Computed values

## SrCaAgMg (space group Cm, no. 8)
PBEsol results
density of states within about 0.4 eV of the Fermi level: 0.762 states/eV per atom
highest zone-centre vibration of the computed cell: 212.9 cm⁻¹
energy relative to the Pm order: -1.998 meV/atom

## NaCa3Ta2O9 (space group P-3m1)
PBEsol results
volume: 13.1 Å³/atom

## Hf2ZrScNb4 (space group Cmm2), Cmm2 order with 67% unlike pairs
PBEsol results
volume: 19.6 Å³/atom

## Sr2CuSb (space group Fm-3m, no. 225)
PBEsol results
Poisson's ratio (Hill average): 0.243
longitudinal speed of sound in a polycrystal: 3.678 km/s
transverse speed of sound in a polycrystal: 2.144 km/s
elastic Debye temperature: 231.4 K

## SnGeS3 (space group P-31m, no. 162)
r2SCAN+rVV10 results
reflectance at 589 nm: 27.75 %
refractive index at 589 nm: 3.129
extinction coefficient at 589 nm: 0.524
refractive index at 193 nm: 1.925
extinction coefficient at 193 nm: 2.312

## Ta2MoGe2Si4 (space group C2, no. 5)
MS2 results
calculated band gap: 0.00 eV

## CdO (space group P6_3/mmc, no. 194)
r²SCAN results
volume: 13.2 Å³/atom
expt.: CdO (Fm-3m): volume 12.95 Å³/atom (diffraction)

## Fe2In3 (space group P-3m1, no. 164)
PBEsol results
density of states within about 0.2 eV of the Fermi level: 0.514 states/eV per atom
spin polarisation near the Fermi level: -46.01 %
largest spin moment on one atom: 2.264 μB